Within hybrid DFT (HSE06), SrZnO2 [Cmcm] is found to have a calculated band gap of 3.77 eV. Experiment gives SrZnO2 (Pnma) a band gap of 3.95 eV (nanostructure, optical absorption edge).
Within DFT-PBEsol, PbCdSnTe<sub>3</sub> [Imm2] is found to have a calculated band gap of 0.00 eV.
Within evGW0@r2SCAN, aluminium tetraoxycarbide [I-4] is found to have a calculated band gap of 5.66 eV.
Within hybrid DFT (HSE06), Cs<sub>2</sub>YbCl<sub>4</sub> [I4/mmm] (3 GPa) is found to have a calculated band gap of 2.98 eV.
ordered Ga<sub>0.4</sub>Al<sub>0.6</sub>N [R3m] (biaxial ε<sub>∥</sub> = -1.2%, (0001) plane) was studied in mBJ, where its calculated band gap equals 3.96 eV. Experimentally, Ga0.4Al0.6N (alloy, P63mc) has a band gap of 5.0 eV (film, 10 K, band-edge photoluminescence peak).
ordered SiS<sub>0.5</sub>Se<sub>1.5</sub> [C2] was studied in r2SCAN+D3(BJ)-ATM, where its calculated band gap equals 2.83 eV.
BaAu<sub>2</sub>SiTe<sub>3</sub>Se [P1] (uniaxial strain ∥ [100]: -0.8%) was studied in DFT (r2SCAN), where its calculated band gap equals 0.79 eV.
Cd<sub>2</sub>ZnSeTe<sub>2</sub> [I-4m2] (sheared by +3.6% between the [001] and [100] axes) was studied in B1WC (remark: doubtful: the k-mesh, or the interpolation on it, may be too coarse), where its calculated band gap equals 1.32 eV.
Within hybrid DFT (HSE06), FrNa<sub>2</sub>AsS<sub>4</sub> [I-42m] (biaxial ε<sub>∥</sub> = +0.75%, (100) plane) is found to have a calculated band gap of 3.28 eV.
In<sub>4</sub>Al<sub>2</sub>PBi<sub>5</sub> [P3m1] (in the In<sub>4</sub>Al<sub>2</sub>PSb<sub>5</sub> lattice) was studied in revTPSS, where its calculated band gap equals 0.00 eV.
Nb3W [Pm-3n] (+2.25% shear strain between [001] and [110]) was studied in optB88-vdW, where its calculated band gap equals 0.00 eV.
Ga7N2P2As3 [R3m] (+1.5% biaxial strain in the (0001) plane, other dimensions held) was studied in DFT (LDA), where its calculated band gap equals 0.00 eV.
Within optB86b-vdW, Cu<sub>2</sub>ZnIn<sub>2</sub>Se<sub>5</sub> [Cm] is found to have a calculated band gap of 0.00 eV.
Within DFT (r2SCAN), SnPbGe<sub>4</sub>S<sub>2</sub>Te<sub>4</sub> [Cm] (biaxial ε<sub>∥</sub> = -1.5%, (001) plane) is found to have a calculated band gap of 0.56 eV.
ordered Si<sub>0.75</sub>Ge<sub>0.25</sub>O<sub>2</sub> [Pmmm] was studied in AM05, where its calculated band gap equals 4.12 eV.
Pb3Sn3S2Se4 [P-3m1] (+1.5% uniaxial strain along [1-100]) was studied in HISS+SOC, where its calculated band gap equals 0.00 eV.
Within DFT (r2SCAN), Ag<sub>2</sub>GeSe<sub>2</sub>Te [Imm2] is found to have a calculated band gap of 0.00 eV.
Within HSEsol, NbHfTaC<sub>3</sub> [Imm2] is found to have a calculated band gap of 0.00 eV.
Within HSEsol+SOC, Y<sub>3</sub>GaInN<sub>5</sub> [Imm2] is found to have a calculated band gap of 1.62 eV.
hafnon (hafnium orthosilicate) was studied in RS-DDH, where its calculated band gap equals 8.02 eV. Measurements on HfSiO4 (amorphous) find a band gap of 6.0 eV.
Within HSE03+SOC, Zr<sub>3</sub>W<sub>2</sub>AlC<sub>2</sub> [P3m1] is found to have a calculated band gap of 0.00 eV.
Within hybrid DFT (HSE06), PbSi<sub>3</sub>Ge<sub>4</sub> [R3m] is found to have a calculated band gap of 0.00 eV.
Within DD-RSH-CAM, LaMgAsO [P4/nmm] is found to have a calculated band gap of 2.13 eV.
tungsten(V) oxytribromide [C2/m] (uniaxial strain ∥ [100]: -1%) was studied in hybrid DFT (HSE06), where its calculated band gap equals 0.00 eV.